DFT results

Compound & Space group & Case & Theory & Remark & Result & expt. \\
\hline
Mg$_3$CdZn$_2$O$_6$ & P3m1 & - & PBEsol & - & electron band mass 0.26 mₑ & - \\
InGa2Al2Sb5 & Imm2 & - & PBEsol & doubtful: the gap is so narrow that the bands may be inverted & electron band mass 0.03 mₑ & - \\
chromium trioxide & Ama2 & +3% uniaxial strain along [100], other dimensions held & r2SCAN+D3(BJ) & doubtful & calculated lowest direct bandgap 2.140 eV & unstrained CrO3 (Ama2): optical gap = 2.0 eV (crystalline) \\
ordered Hf$_{0.625}$Zr$_{0.375}$N & Cm & -3% uniaxial strain along [010] & PBEsol & - & N(E) within ~0.4 eV of E$_F$ 0.293 states/eV per atom; tension-positive uniaxial stress -11.59 GPa & - \\
Pb$_3$ZrTi$_2$O$_9$ & P4mm & +3% uniaxial strain along [110] & SevenNet-l3i5 (machine-learned potential) & - & volume per atom 14.1 Å^3/atom & - \\
LaY$_5$Al$_2$O$_{12}$ & Cm & - & r2SCAN & - & calculated band gap 5.00 eV & - \\
IrCo$_7$ & P-6m2 & +3% biaxial strain in the (0001) plane & PBEsol & - & unit-cell parameter a 2.606 Å; c lattice constant 15.69 Å; D$_{calc}$ 10.89 g cm⁻³; average nearest-neighbour interatomic distance 2.449 Å; shortest Ir nearest-neighbour distance 2.584 Å; ε$_⊥$ (normal to the (0001) plane) -1.812 % & - \\
CdZn$_2$S$_2$Te & P3m1 & - & Stillinger-Weber (force field) & - & volume per atom 24.1 Å^3/atom & - \\
B1 vanadium carbide & - & - & GFN1-xTB (tight binding) & - & aggregate compressional wave velocity V$_P$ 7.859 km s⁻¹; polycrystalline transverse sound velocity 4.398 km s⁻¹; θ$_D$ from elastic constants 707.0 K & - \\
LaAgO$_2$ & P6$_3$/mmc & at 5 GPa & BLYP & - & volume per atom 19.5 Å^3/atom & - \\
BaCa$_2$Bi$_2$ & Cmc2$_1$ & - & MACE-MPA-0 (machine-learned potential) & - & formation energy -0.91 eV/atom & - \\
ordered In$_{0.5}$Ga$_{0.5}$Te & P-6m2 & -0.8% biaxial strain in the (0001) plane & PET-OMAD-S+D3(BJ) (machine-learned potential) & - & volume per atom 29.9 Å^3/atom & - \\
Mn3Fe3Sn2 & P-6m2 & - & PBE & - & N(E) within ~0.2 eV of E$_F$ 0.802 states/eV per atom; spin polarisation of the electronic states near the Fermi level 17.53 %; maximum site-projected spin moment 1.952 μ_B & - \\
HfNb3N4 & P-6m2 & - & WC & - & N(E) within ~0.2 eV of E$_F$ 0.190 states/eV per atom & - \\
CdGeNBi & P3m1 & - & r2SCAN+D3(BJ) & - & N(E) within ~0.2 eV of E$_F$ 0.130 states/eV per atom & - \\
VHf$_2$NbC$_4$ & Pmmm & - & r2SCAN & - & N(E) within ~0.2 eV of E$_F$ 0.374 states/eV per atom & - \\
NiAg2 & Immm & - & PBEsol & - & N(E) within ~0.2 eV of E$_F$ 0.662 states/eV per atom; average band velocity magnitude at E$_F$ 4.331 10⁵ m/s & - \\
ScAlO3 perovskite & Pnma & +1.5% uniaxial strain along [001] & MACE-MPA-0 (machine-learned potential) & - & energy difference ΔE with respect to the unstrained lattice 1.955 meV/atom; tension-positive uniaxial stress 4.407 GPa & - \\
Sr$_2$SnTiO$_6$ & I4/m & - & PET-MAD-S 1.6+D3(BJ) (machine-learned potential) & - & volume per atom 12.5 Å^3/atom & - \\
Cs$_2$CdPbBr$_6$ & Fm-3m & +1% biaxial strain in the (001) plane & PBEsol & - & volume per atom 37.0 Å^3/atom & - \\
In & R-3m & - & PBE & - & volume per atom 27.6 Å^3/atom & In (I4/mmm): volume = 26.14 Å³/atom (diffraction) \\
germanium selenide & - & two-dimensional (2D) nanosheet & PBE & - & IP 4.55 eV & - \\
TaHfCN & R3m & - & r2SCAN & - & calculated band gap 0.00 eV & - \\
CdCo3O4 & Cm & - & PBEsol & not the ground state & volume per atom 12.0 Å^3/atom & - \\
Ni$_2$Mn$_2$O$_7$ & Fd-3m & - & PBE+U & - & unit-cell parameter a 9.501 Å & - \\
BaCaTi2O6 & P4/mmm & - & rigid-ion Morse (force field) & - & volume per atom 12.1 Å^3/atom & - \\
ScPb$_2$TaO$_6$ & Pmm2 & - & PBE & - & electron band mass 0.32 mₑ & - \\
Zr$_3$GeO$_8$ & C2/m & - & MACE-MPA-0+D3(BJ) (machine-learned potential) & - & B$_0$ 188 GPa & - \\
CoPt$_2$Ni$_2$ & Imm2 & - & PBEsol & - & unit-cell parameter a 2.636 Å; b-axis length 3.601 Å; c lattice constant 13.16 Å; D$_{calc}$ 15.07 g cm⁻³; average nearest-neighbour interatomic distance 2.451 Å & - \\
GeSi2N4 & P21/m & -1.2% biaxial strain in the (001) plane & PBEsol & - & unit-cell parameter a 7.673 Å; b-axis length 2.940 Å; c lattice constant 7.839 Å; D$_{calc}$ 3.974 g cm⁻³; average nearest-neighbour interatomic distance 1.748 Å; shortest Si nearest-neighbour distance 1.730 Å & - \\
Sn$_2$Zn$_3$O$_5$ & R3m & - & PBEsol & doubtful: the gap is so narrow that the bands may be inverted & electron band mass 0.58 mₑ & - \\
Sn$_2$Si$_2$CGe$_3$ & R3m & - & PBEsol & - & N(E) within ~0.2 eV of E$_F$ 0.243 states/eV per atom & - \\